Ca6PtO8 (Fm-3m), F substituting for O (6-fold site), 1 in 32
functional: DD-r²SCANH
calculated width of the largest electronic gap close to EF: 2.983 eV
total magnetic moment per cell: 1 μB
largest local magnetic moment (spin contribution): 0.160 μB

Hf3Zr2Se10, sheet
functional: HSEsol
calculated width of the largest electronic gap close to EF: 1.233 eV
calculated HOMO-LUMO energy gap ΔEHL: 1.233 eV

Mg2ZnBN3 (P6_3/mmc, no. 194)
functional: DD-r²SCANH
calculated width of the largest electronic gap close to EF: 2.815 eV
calculated HOMO-LUMO energy gap ΔEHL: 2.815 eV

ordered MoS1.5Se0.5 (Pmc2_1, no. 26), neutral sulfur vacancy defect (site 2 of 3), supercell size: 24 atoms
functional: evGW0@r²SCAN
calculated width of the largest electronic gap close to EF: 0.713 eV
calculated HOMO-LUMO energy gap ΔEHL: 0.713 eV
experiment: MoS1.5Se0.5 (alloy, P63/mmc): optical gap 1.79 eV (1 layer, photoluminescence)

ordered CdS0.5Se0.5 (Pmm2, no. 25)
functional: DD-r²SCANH
calculated width of the largest electronic gap close to EF: 2.101 eV
calculated HOMO-LUMO energy gap ΔEHL: 2.101 eV

Cd4Hg3S6Se (P1, no. 1), tellurium incorporated on the sulfur sublattice (site 6 of 6), 1 of 12 replaced
functional: AK13
calculated width of the largest electronic gap close to EF: 1.327 eV
calculated HOMO-LUMO energy gap ΔEHL: 1.327 eV

CrF5 (chromium(V) fluoride) (Pbcm, no. 57), manganese incorporated on the chromium sublattice, 1 of 4 replaced
functional: rVV10
remark: doubtful
calculated width of the largest electronic gap close to EF: 0.708 eV

HfGeO4 (hafnium germanate) (I4_1/a, no. 88), cobalt incorporated on the germanium sublattice, 1 of 8 replaced
functional: HSE06
calculated width of the largest electronic gap close to EF: 2.271 eV
calculated HOMO-LUMO energy gap ΔEHL: 2.093 eV
total magnetic moment per cell: 5 μB
largest local magnetic moment (spin contribution): 3.277 μB